Computed values

crystal & symmetry & case & method & remark & result & measured \\
\hline
TiTa₂VC₂ & Pm, no. 6 & - & r²SCAN & - & atomic volume 13 Å³ per atom & - \\
Sr₂MnWO₆ & Fm3̄m, no. 225 & - & GGA-PBEsol & - & maximum spin magnetic moment on a single atom 3.322 μ_B & Sr2MnWO6 (P21/c): ordered moment 4.54 μB (for Mn, 2.4 K, neutron powder diffraction) \\
NiTa₂ & Fm3̄m, no. 225 & - & revTPSS & doubtful: it includes the strain energy of another functional's geometry & ΔH_f 0.4 eV atom⁻¹ & - \\
cubic LaAlO₃ & - & - & HSEsol & - & computed E_gap 4.8 eV & LaAlO3 (perovskite): band gap 5.6 eV (d-state bandgap) \\
ZrCl₄ & P2/c, no. 13 & - & DFT-LDA & - & atomic volume 25 Å³ per atom & volume 27.82 Å³/atom (diffraction) \\
VSnS₄ & P3̄m1, no. 164 & - & GGA-PBE & - & magnetic moment per atom 0.2 μ_B/atom & - \\
ThSiTe & I4/mmm, no. 139 & - & SevenNet-0 (machine-learned potential) & - & ΔH_f -0.9 eV atom⁻¹ & - \\
HfSeS & P3m1, no. 156 & superlattice, 1/1 stacking & HSE06@PBE & - & computed E_gap 1.4 eV & - \\
LiAgF₂ & P6₃/mmc, no. 194 & - & PET-MAD-S 1.6 (machine-learned potential) & - & atomic volume 11 Å³ per atom & - \\
MgCdSi₂As₂P₂ & C2, no. 5 & superlattice, 1/1 stacking & r²SCAN & - & hole effective mass (harmonic mean over directions) 0.300 m_e & - \\
LaYNi₂C₄ & Pmm2, no. 25 & superlattice, 2/2 stacking & GGA-PBE & - & ΔH_f -0.3 eV atom⁻¹ & - \\
Bi₂Se₃ & - & freestanding sheet, 2L, parallel orientation, Se eclipsing Se & PBE+D3 & - & IP 5.8 eV & - \\
GeBi2SeTe3 & - & sheet, two layers, turned 180°, Te over Se & LAK & doubtful: the k-points may have missed a band edge, or a crossing of bands & IP 4.1 eV & - \\
Li₂SrTaNbO₇ & I4mm, no. 107 & superlattice, 1/1 stacking & AM05 & - & ΔH_f -2.8 eV atom⁻¹ & - \\
MoS₂ & - & freestanding sheet, 180°-twisted bilayer with S in the hollow position & PBE+D3(BJ) & - & lattice parameter a 3.153 Å; mean nearest-neighbour (NN) spacing 2.401 Å; z_max − z_min of the atomic positions 9.224 Å; centre-to-centre interlayer spacing 6.090 Å & - \\
Ag₂AlGaTe₄ & P3m1, no. 156 & superlattice, 2/2 stacking & LAK & - & electronic density of states near the Fermi level (within about 0.4 eV) 0.201 states/eV per atom & - \\
Cd2Zn2Se2TeS & P3m1 & 1 + 1 superlattice & GGA-PBEsol & - & electron effective mass 0.08 m_e & - \\
PdNiSTe & P3m1, no. 156 & - & GGA-PBE & - & computed E_gap 0.0 eV & - \\
B4N2AsP & R3m & 2 + 2 superlattice & GGA-PBE & - & crystallographic density D_x 3.921 g/cc; mean nearest-neighbour (NN) spacing 1.710 Å; lattice parameter a 2.970 Å; c-axis lattice parameter 58.93 Å; average distance from P to its 4 nearest neighbors 1.896 Å; average distance from As to its 4 nearest neighbors 1.969 Å & - \\
VCr & P4/nmm, no. 129 & superlattice, 2/2 stacking & DFT-LDA & - & electronic density of states near the Fermi level (within about 0.4 eV) 0.800 states/eV per atom & - \\
W2CrMoN4 & P-6m2 & 2 + 2 superlattice & GGA-PBE & - & electronic density of states near the Fermi level (within about 0.4 eV) 0.508 states/eV per atom & - \\
BaFCl & P4/nmm & - & GW (G0W0 from PBEsol) & - & computed E_gap 7.9 eV & - \\
WSeS & P-3m1 & 2 + 2 superlattice & MACE-MPA-0+D3(BJ) (machine-learned potential) & - & atomic volume 19 Å³ per atom & - \\
Cu2AlInO4 & P3m1 & 1 + 1 superlattice & HSE & - & computed E_gap 0.0 eV & - \\